Computed values

Mg₂La₃Au₃Sn (Amm2), (010) facet, t_film = 13.1 Å
functional: DFT-HSE06
calculated band gap: 0.0 eV

β-K2SO4-type Ba₂SiO₄, Cr at the Si position, substitution level 1/4
functional: DFT-PBEsol
substitution energy: 3.7 eV

Pt2Al (Pnma), (100) surface, 5.4 Å film
functional: mBEEF
remark: doubtful: it includes the strain energy of another functional's geometry
E_surf: 1.9 J m⁻²

chalcopyrite MgSiAs₂
functional: r2SCAN-L
calculated largest eigenvalue gap in the neighborhood of the Fermi level: 1.484 eV
calculated electronic gap between occupied and empty levels: 1.484 eV
lab value: band gap = 1.83 eV

Ag₃BrI₂ (Imm2), (010) facet, t_film = 6.7 Å
functional: DFT-HSE06
remark: doubtful
electron affinity: 3.3 eV

InGa7N8 (Pm), C substituting for N (site 7 of 8), 1 in 16
functional: MACE-MPA-0 (machine-learned potential)
substitution energy: 2.5 eV

RhPd7 (Fm-3m), neutral Pd vacancy (next to 12 Pd), 32-atom cell
functional: DFT-HSE06
near-Fermi-level density of states (DOS, window half-width ≈ 0.4 eV): 1.141 states/eV per atom

Ca₂MgO₃ (P-3m1)
functional: DFT-PBEsol
compression modulus: 125 GPa

HfZr₃Nb (P-1), (010) facet, t_film = 21.0 Å
functional: DFT-r2SCAN
E_surf: 1.7 J m⁻²

wurtzite InN (P6₃mc), Fe at the In position, substitution level 1/18
functional: DFT-PBEsol
total spin magnetic moment of the cell: 4.927 μB
maximum atom-resolved spin moment: 3.646 μB

Ti₂InS (R-3m), Br at the S position, x_Br = 25%
functional: r2SCAN+SOC
near-Fermi-level density of states (DOS, window half-width ≈ 0.4 eV): 0.828 states/eV per atom

Sc₄GaN₅ (Immm), (010) facet, t_film = 8.9 Å
functional: PET-OMat-S (machine-learned potential)
E_surf: 1.0 J m⁻²

CuNb₂O₆ (P-1), (100) facet, t_film = 7.3 Å
functional: DFT-PBEsol
remark: not the ground state
net spin moment: 0.1 μB per atom

HfGeSe (P4/nmm), (100) surface, 7.4 Å film
functional: r2SCAN+D3(BJ)-ATM
remark: doubtful: the gap is so narrow that the bands may be crossed or inverted
calculated minimum direct band gap: 0.139 eV

CaMgSbI, 2D slab
functional: PBEsol+D3(BJ)
electron affinity: 3.7 eV

Ru₂Ni (Cmcm), (001) facet, t_film = 6.3 Å
functional: DFT-r2SCAN
E_surf: 2.5 J m⁻²

Hf₃Ge₃N₈ (C2), Ga at the Ge position (site 1 of 2), substitution level 1/6
functional: DFT-PBEsol
total spin magnetic moment of the cell: 0.955 μB
maximum atom-resolved spin moment: 0.130 μB

MgZnGa₆ (P4/mmm), neutral Mg-site vacancy, 32-site supercell, all Δμ = 0 relative to the elemental phases
functional: DFT-r2SCAN
defect formation enthalpy ΔHf: 0.4 eV

CsCl-type RuSi, Zn at the Ru position, substitution level 1/16
functional: r2SCAN+SOC
near-Fermi-level density of states (DOS, window half-width ≈ 0.4 eV): 0.201 states/eV per atom

CsRbAg2HfSe4 (P2), neutral Hf vacancy, 36-atom cell, from the pure elements
functional: SevenNet-l3i5+D3(BJ) (machine-learned potential)
defect formation enthalpy ΔHf: 5.8 eV

Zr₄N (Cmce), (110) facet, t_film = 11.1 Å
functional: DFT-HSE06
near-Fermi-level density of states (DOS, window half-width ≈ 0.2 eV): 0.605 states/eV per atom

Hf₈TeSeS₂ (Imm2)
functional: DFT-PBEsol
near-Fermi-level density of states (DOS, window half-width ≈ 0.4 eV): 0.443 states/eV per atom
Hf₄SeS–Hf₄TeS mixing energy (P-6m2 endmembers as reference): 13.16 meV atom⁻¹

Ni₂Pt₂Ag₅ (Immm)
functional: DFT-PBEsol
net spin moment: 0.1 μB per atom

Ca₃ZnAl₃Ge₂ (P-62m), (10-10) facet, t_film = 12.1 Å
functional: DFT-HSE06
calculated band gap: 0.0 eV

Ga₅AlN₄P₂ (P3)
functional: DFT-r2SCAN
lattice constant a: 5.874 Å
c lattice constant: 5.570 Å

Li₂UBr₆ (P-31c), 2D slab, 1L
functional: r2SCAN+D3(BJ)
remark: not the ground state
hole effective mass (harmonic mean over directions): 5.083 m₀
maximum atom-resolved spin moment: 1.958 μB

Sc₃Pt₂Sn₃ (P-62m), (10-10) facet, t_film = 19.3 Å
functional: DFT-r2SCAN
near-Fermi-level density of states (DOS, window half-width ≈ 0.2 eV): 0.459 states/eV per atom

AgCuF₆ (R-3), (11-20) facet, t_film = 7.9 Å
functional: HISS
net spin moment: 0.0 μB per atom

Sr₂MgIr₄Sb₃ (P-4m2), Sn at the Sb position (5-fold site), substitution level 1/12
functional: DFT-r2SCAN
substitution energy: 0.2 eV

MgCd₆ZnSe₈ (P-42m), Te at the Se position (next to 3 Cd and 1 Mg), substitution level 1/16
functional: rev-vdW-DF2
remark: doubtful: it includes the strain energy of another functional's geometry
substitution energy: 0.6 eV

MgLa₅Sc₂ (I4mm), neutral Mg self-interstitial, 32-site supercell, all Δμ = 0 relative to the elemental phases
functional: DFT (LDA)
remark: doubtful: it includes the strain energy of another functional's geometry
defect formation enthalpy ΔHf: 1.0 eV

CsRbSr2Sb2 (P4mm)
functional: DFT-PBEsol
electron effective mass: 0.22 m₀